tetragonal HfNbO4 (P-4m2), In at the Nb position, 1 of 4 replaced
functional: GGA-PBEsol
lattice parameter along the a axis: 3.583 Å
lattice parameter c: 5.106 Å
mean dopant–neighbour distance over the 8 closest atoms: 2.372 Å
change in average atomic volume: 3.707 %

anhydrite II (calcium sulfate), substitutional Ag impurity at the Ca site, 1 in 8
functional: r²SCAN
lattice parameter along the a axis: 6.960 Å
unit-cell edge length b: 6.287 Å
lattice parameter c: 6.943 Å
mean dopant–neighbour distance over the 8 closest atoms: 2.500 Å
change in average atomic volume: -0.305 %

LuScP$_{2}$ (P4/mmm, #123)
functional: GGA-PBE
lattice parameter along the a axis: 3.833 Å
lattice parameter c: 5.420 Å
theoretical density: 5.879 g/cm³
average nearest-neighbor distance ⟨d$_{NN}$⟩: 2.710 Å
minimum interatomic distance: 2.710 Å

CaGa2P2 (P63/mmc)
functional: GGA-PBE
lattice parameter along the a axis: 3.868 Å
lattice parameter c: 16.52 Å
theoretical density: 3.746 g/cm³
average nearest-neighbor distance ⟨d$_{NN}$⟩: 2.544 Å
minimum interatomic distance: 2.448 Å
experimental value: a = 3.824, c = 16.393 Å (hexagonal, single crystal, 200 K), density 3.853 g/cm³ (hexagonal, single crystal, 200 K, X-ray density)

CuAl2-type Zr$_{2}$Rh, substitutional Pd impurity at the Rh site, 1 in 8
functional: r²SCAN
lattice parameter along the a axis: 6.519 Å
lattice parameter c: 5.602 Å
mean dopant–neighbour distance over the 10 closest atoms: 2.827 Å
change in average atomic volume: -0.117 %

ZnTlGaO$_{4}$ (R3m, #160), substitutional Au impurity at the Zn site, 1 in 4
functional: GGA-PBEsol
lattice parameter along the a axis: 3.441 Å
lattice parameter c: 25.84 Å
mean dopant–neighbour distance over the 4 closest atoms: 2.160 Å
change in average atomic volume: 2.796 %

BiSbSTe$_{2}$ (R3m, #160)
functional: PBE+D3(BJ)
lattice parameter along the a axis: 4.193 Å
lattice parameter c: 29.14 Å

antiperovskite Y$_{3}$TlC
functional: GGA-PBEsol
lattice parameter along the a axis: 4.855 Å
theoretical density: 7.011 g/cm³
average nearest-neighbor distance ⟨d$_{NN}$⟩: 2.628 Å
average bond length from C to its 6 closest atoms: 2.427 Å

Fe$_{2}$CoNi (P4/mmm, #123)
functional: GGA-PBEsol
lattice parameter along the a axis: 2.480 Å
lattice parameter c: 21.03 Å

BaCaSb$_{4}$ (Pm, #6), substitutional Ge impurity at the Sb site (site 4 of 4), 1 in 16
functional: GGA-PBE
lattice parameter along the a axis: 4.799 Å
unit-cell edge length b: 4.368 Å
lattice parameter c: 9.475 Å
mean dopant–neighbour distance over the 2 closest atoms: 2.825 Å
change in average atomic volume: -0.961 %

GeSb$_{2}$S$_{2}$Te$_{2}$ (R3m, #160)
functional: rev-vdW-DF2
lattice parameter along the a axis: 4.074 Å
lattice parameter c: 39.43 Å
theoretical density: 5.585 g/cm³
average nearest-neighbor distance ⟨d$_{NN}$⟩: 2.834 Å
mean interlayer d-spacing: 13.14 Å

In$_{3}$GaAl$_{2}$N$_{6}$ (P3m1, #156), substitutional C impurity at the N site (next to 3 Al and 1 In), 1 in 18
functional: GGA-PBE
lattice parameter along the a axis: 3.370 Å
lattice parameter c: 16.51 Å
mean dopant–neighbour distance over the 4 closest atoms: 2.077 Å
change in average atomic volume: 0.417 %

CaCu$_{2}$O$_{3}$ (Pmmn, #59)
functional: GGA-PBE
lattice parameter along the a axis: 4.145 Å
unit-cell edge length b: 10.13 Å
lattice parameter c: 3.670 Å
experimental value: a = 9.946, b = 4.079, c = 3.46 Å (on the paper's own axes)

delafossite PdCoO$_{2}$, substitutional Fe impurity at the Co site, 1 in 7
functional: GGA-PBE
lattice parameter along the a axis: 2.866 Å
lattice parameter c: 17.85 Å
mean dopant–neighbour distance over the 6 closest atoms: 1.917 Å
change in average atomic volume: 0.334 %

Cd$_{2}$AsP$_{3}$ (C2, #5), substitutional In impurity at the Cd site, 1 in 8
functional: GGA-PBEsol
lattice parameter along the a axis: 9.055 Å
unit-cell edge length b: 7.555 Å
lattice parameter c: 4.562 Å
mean dopant–neighbour distance over the 4 closest atoms: 2.680 Å
change in average atomic volume: 1.176 %

indium antimonide-I, substitutional As impurity at the Sb site, 1 in 16
functional: GGA-PBEsol
lattice parameter along the a axis: 6.491 Å
mean dopant–neighbour distance over the 4 closest atoms: 2.673 Å
change in average atomic volume: -1.307 %

In2GaAlO6 (R3), Ge substituting for Al, 1 in 4
functional: GGA-PBEsol
lattice parameter along the a axis: 5.242 Å
lattice parameter c: 13.63 Å
mean dopant–neighbour distance over the 6 closest atoms: 1.941 Å
change in average atomic volume: 1.579 %

SrCaC2As4 (No. 47)
functional: DFT-LDA
lattice parameter along the a axis: 5.344 Å
unit-cell edge length b: 5.361 Å
lattice parameter c: 6.868 Å

RuCo$_{4}$Si$_{10}$ (C2/m, #12), substitutional Pd impurity at the Co site (site 1 of 2), 1 in 8
functional: GGA-PBE
lattice parameter along the a axis: 6.769 Å
unit-cell edge length b: 19.13 Å
lattice parameter c: 3.808 Å
mean dopant–neighbour distance over the 8 closest atoms: 2.488 Å
change in average atomic volume: 2.207 %

TaNbN$_{2}$ (P$\bar{6}$m2, #187), substitutional C impurity at the N site, 1 in 18
functional: GGA-PBEsol
lattice parameter along the a axis: 2.958 Å
lattice parameter c: 5.523 Å
mean dopant–neighbour distance over the 6 closest atoms: 2.186 Å
change in average atomic volume: 0.196 %

C15 ZrV$_{2}$, substitutional Hf impurity at the Zr site, 12.5% Hf
functional: GGA-PBEsol
lattice parameter along the a axis: 7.252 Å
mean dopant–neighbour distance over the 16 closest atoms: 3.025 Å
change in average atomic volume: -0.177 %

NaMgAs (P4/nmm, #129), substitutional Ge impurity at the As site, 1 in 8
functional: GGA-PBE
lattice parameter along the a axis: 4.396 Å
lattice parameter c: 7.297 Å
mean dopant–neighbour distance over the 9 closest atoms: 3.000 Å
change in average atomic volume: 0.439 %

SrAl$_{2}$Si$_{2}$ (P$\bar{3}$m1, #164)
functional: GGA-PBEsol
lattice parameter along the a axis: 4.179 Å
lattice parameter c: 7.341 Å
theoretical density: 2.957 g/cm³
average nearest-neighbor distance ⟨d$_{NN}$⟩: 2.646 Å
minimum interatomic distance: 2.522 Å
experimental value: a = 4.19, c = 7.429 Å (trigonal CaAl2Si2-type, powder XRD)

Ti$_{3}$Mo$_{3}$C$_{4}$Si$_{2}$ (P3m1, #156), substitutional Hf impurity at the Mo site (site 2 of 3), 16.7% Hf
functional: GGA-PBEsol
lattice parameter along the a axis: 3.067 Å
lattice parameter c: 17.50 Å
mean dopant–neighbour distance over the 3 closest atoms: 2.193 Å
change in average atomic volume: 1.806 %

Pd2SiGe (Pmc21), C substituting for Si, 1 in 8
functional: GGA-PBEsol
lattice parameter along the a axis: 3.438 Å
unit-cell edge length b: 6.202 Å
lattice parameter c: 5.629 Å
mean dopant–neighbour distance over the 8 closest atoms: 2.569 Å
change in average atomic volume: -1.221 %

Ba$_{2}$H$_{6}$CoO$_{6}$ (P2$_{1}$/c, #14), substitutional Cr impurity at the Co site, 1 in 4
functional: GGA-PBE
lattice parameter along the a axis: 6.052 Å
unit-cell edge length b: 6.556 Å
lattice parameter c: 10.26 Å
mean dopant–neighbour distance over the 4 closest atoms: 2.027 Å
change in average atomic volume: 1.585 %

IrNiAs (P4/nmm, #129), substitutional Cu impurity at the Ni site, 12.5% Cu
functional: GGA-PBEsol
lattice parameter along the a axis: 3.605 Å
lattice parameter c: 6.108 Å
mean dopant–neighbour distance over the 12 closest atoms: 2.593 Å
change in average atomic volume: 0.674 %

LiBiS$_{2}$ (R$\bar{3}$m, #166)
functional: GGA-PBE
lattice parameter along the a axis: 3.980 Å
lattice parameter c: 19.03 Å
theoretical density: 5.342 g/cm³
average nearest-neighbor distance ⟨d$_{NN}$⟩: 2.769 Å
average bond length from Li to its 6 closest atoms: 2.746 Å

CdZn$_{3}$S$_{4}$ (P$\bar{4}$3m, #215)
functional: GGA-PBE
lattice parameter along the a axis: 5.566 Å

ZrTiSi4 (Amm2)
functional: r²SCAN
lattice parameter along the a axis: 3.614 Å
unit-cell edge length b: 3.604 Å
lattice parameter c: 14.26 Å

AlNbN$_{2}$ (R$\bar{3}$m, #166)
functional: DFT-LDA
lattice parameter along the a axis: 2.873 Å
lattice parameter c: 15.50 Å

In$_{5}$AlSb$_{6}$ (P1, #1), substitutional Si impurity at the In site (site 1 of 5), 1 in 10
functional: GGA-PBE
lattice parameter along the a axis: 4.637 Å
unit-cell edge length b: 8.010 Å
lattice parameter c: 12.20 Å
mean dopant–neighbour distance over the 4 closest atoms: 2.697 Å
change in average atomic volume: -1.228 %